Simulation summary

| Formula | System | Functional | Electron affinity [eV] | experimental value |
|---|---|---|---|---|
| monoclinic InSe | sheet, 1-layer | DFT-LDA | 3.81 | InSe (layered, R3m): electron affinity 4.45 eV (few layers) |